{"compound": "In4S3", "space_group": "Pnnm", "method": "r²SCAN+rVV10", "K0 [GPa]": 36}
{"compound": "ZrNi4Sn", "space_group": "No. 216", "method": "r2SCAN meta-GGA", "K0 [GPa]": 180}
{"compound": "BaCaAg3", "space_group": "No. 63", "method": "DFT (PBEsol)", "K0 [GPa]": 39}
{"compound": "alpha-hafnium molybdate", "method": "r²SCAN+U", "K0 [GPa]": 22}
{"compound": "NaCl-type thorium monophosphide", "method": "r2SCAN meta-GGA", "K0 [GPa]": 117, "experiment": "bulk modulus = 137 GPa (high-pressure X-ray diffraction)"}
{"compound": "Cu2AlSe3", "space_group": "No. 9", "method": "r2SCAN meta-GGA", "K0 [GPa]": 72}
{"compound": "Cd2In2O5", "space_group": "No. 46", "method": "r2SCAN meta-GGA", "K0 [GPa]": 132}
{"compound": "Sr3Ga3SbSi2O14", "space_group": "P321", "method": "r2SCAN meta-GGA", "K0 [GPa]": 111}
{"compound": "ReFe15Pt40", "space_group": "No. 1", "method": "r2SCAN meta-GGA", "K0 [GPa]": 231}
{"compound": "Ca2ZnAsN", "space_group": "No. 123", "method": "r²SCAN+rVV10", "K0 [GPa]": 80}
{"compound": "Sc2WC2", "space_group": "No. 15", "method": "DFT (PBEsol)", "K0 [GPa]": 160}
{"compound": "barium tetragermanate-type BaSi4O9", "space_group": "No. 150", "method": "r2SCAN meta-GGA", "K0 [GPa]": 121}